rock-salt NbN
functional: DFT (PBEsol)
density of electronic states g(E) within roughly 0.2 eV on either side of the Fermi level: 0.481 states/eV per atom

Ca1 Cu2 O4 (space group I41/a)
functional: BLYP+D3
calculated band gap: 0.65 eV

Fe5Co2Pt2Pd (space group P4/mmm)
functional: DFT (r2SCAN)
total magnetic moment per atom: 1.97 Bohr magnetons per atom

WMoSe4 (space group P-6m2), on the lattice of WMoS4
functional: rSCAN
calculated band gap: 0.71 eV
expt.: Mo0.5W0.5Se2 (monolayer, P63/mmc): optical gap = 1.57 eV (monolayer, 300 K, photoluminescence)

In2GaNAs2 (space group P3m1)
functional: AM05
density of electronic states g(E) within roughly 0.2 eV on either side of the Fermi level: 0.113 states/eV per atom

Li1 O2 V1 (space group P4/mmm)
functional: CHGNet 0.3.0 (machine-learned potential)
remark: not the ground state
elastic stiffness coefficient c44: 58.79 GPa
isotropic Poisson ratio (VRH): 0.376

W2SSe3 (space group P3m1)
functional: vdW-DF-C09
atomic volume: 19.5 A^3/atom

P-Ti3AlC
functional: DFT (LDA)
density of electronic states g(E) within roughly 0.2 eV on either side of the Fermi level: 0.610 states/eV per atom

F5 Li2 O1 Sb1 (space group P31)
functional: HSE06@PBE
calculated band gap: 4.48 eV

C3 N1 Nb4 (space group Pm-3m)
functional: DFT (PBE)
remark: doubtful
density of electronic states g(E) within roughly 0.2 eV on either side of the Fermi level: 0.369 states/eV per atom

Sn3GeO8 (space group Cmmm)
functional: SevenNet-l3i5 (machine-learned potential)
atomic volume: 11.9 A^3/atom

Co2 Mn1 Ni4 Ru1 (space group Pmm2)
functional: AM05
remark: doubtful: it includes the strain energy of another functional's geometry
E_f: 0.07 eV atom⁻¹

Ba1 Ge1 Pt1 (space group P-6m2)
functional: DFT (PBE)
E_f: -0.75 eV atom⁻¹

Ce1 Ga6 Pd1 (space group P4/mmm)
functional: DFT (r2SCAN)
atomic volume: 18.4 A^3/atom

Sr2MnCoO6 (space group P4/mmm), -0.8% biaxial strain in the (100) plane
functional: MACE-MPA-0 (machine-learned potential)
strain energy per atom: 0.776 meV per atom
average in-plane normal stress (+ tensile, − compressive): -1.327 GPa

Ge2 Pd4 Pt2 Si1 (space group Pm)
functional: DFT (PBE)
a-axis lattice constant: 6.597 angstrom
lattice parameter b: 3.597 angstrom
lattice parameter c: 6.632 angstrom
density: 11.94 g/cm3
avg. NN distance rNN: 2.503 angstrom
angle between the a and c axes of the conventional cell: 119.1 °

O8 Si1 Zr3 (space group P4/mmm), at a pressure of 4.5 GPa
functional: DFT (LDA)
atomic volume: 9.7 A^3/atom

ordered Hg0.5Zn0.5S (space group P-6m2)
functional: MACE-MPA-0 (machine-learned potential)
G_VRH: 15.31 GPa
Hill-averaged Young's modulus: 41.92 GPa
elastic stiffness coefficient c11: 93.37 GPa
elastic stiffness coefficient c12: 68.83 GPa
elastic stiffness coefficient c13: 36.04 GPa
elastic stiffness coefficient c33: 53.67 GPa

N2 Ta1 V1 (space group P3m1)
functional: DFT (LDA)
density of electronic states g(E) within roughly 0.2 eV on either side of the Fermi level: 0.454 states/eV per atom
average vF: 2.557 10⁵ m/s

Mo1 S6 W2, sheet
functional: SCAN
electron affinity (EA): 4.03 eV

ordered CuS0.5Se0.5 (space group P3m1), -2.25% equibiaxial strain in (0001)
functional: DFT (PBEsol)
density of electronic states g(E) within roughly 0.4 eV on either side of the Fermi level: 0.326 states/eV per atom
strain energy per atom: 9.450 meV per atom
average in-plane normal stress (+ tensile, − compressive): -3.682 GPa

wurtzite CuCl, +3% equibiaxial strain in (0001)
functional: DFT (LDA)
remark: without LO-TO splitting
top zone-centre optical mode: 275 cm-1
expt.: unstrained CuCl (F-43m): highest zone-centre phonon = 173 cm⁻¹ (single crystal, 80 K, Raman)

Ca1 K1 O4 V1 (space group Cmcm)
functional: DFT (r2SCAN)
maximum local spin moment: 0.000 Bohr magnetons

BaTiSi3O9 (space group P-6c2)
functional: DFT (r2SCAN)
atomic volume: 13.4 A^3/atom
expt.: volume = 13.31 Å³/atom (diffraction)

ordered In0.5Al0.5BP2 (space group Amm2), uniaxial [001] strain of +2%, laterally clamped
functional: HSE06@PBE
calculated band gap: 0.98 eV

B4 Fe7 Ni1 (space group Amm2)
functional: DFT (r2SCAN)
density of electronic states g(E) within roughly 0.4 eV on either side of the Fermi level: 0.470 states/eV per atom
DOS spin polarization near EF: -39.01 %
maximum local spin moment: 2.523 Bohr magnetons

Au3 Pd1 Sn4 (space group P2/m), -1% [100] uniaxial strain
functional: DFT (PBE)
a-axis lattice constant: 5.642 angstrom
lattice parameter b: 4.328 angstrom
lattice parameter c: 7.502 angstrom
density: 10.63 g/cm3
avg. NN distance rNN: 2.811 angstrom
shortest bond length from Au to its first coordination sphere: 2.821 angstrom

ordered FeS0.5Se0.5 (space group P-6m2), at a pressure of 6 GPa
functional: DFT (LDA)
density of electronic states g(E) within roughly 0.2 eV on either side of the Fermi level: 0.874 states/eV per atom
average vF: 2.876 10⁵ m/s

Ag4 As1 F1 (space group R-3m), with the lattice vectors of Na4AsF
functional: DFT (PBEsol)
avg. NN distance rNN: 2.657 angstrom
mean distance between the Ag site and its first-shell neighbors: 3.105 angstrom

VNbCN (space group P3m1), +1.5% biaxial strain in the (0001) plane
functional: DFT (LDA)
density of electronic states g(E) within roughly 0.2 eV on either side of the Fermi level: 0.563 states/eV per atom
average vF: 3.412 10⁵ m/s

L10 TiGa (space group P4/mmm)
functional: DFT (PBEsol)
E_f: -0.53 eV atom⁻¹

Br1 Mn2 P1 (space group P3m1)
functional: rev-vdW-DF2
atomic volume: 21.4 A^3/atom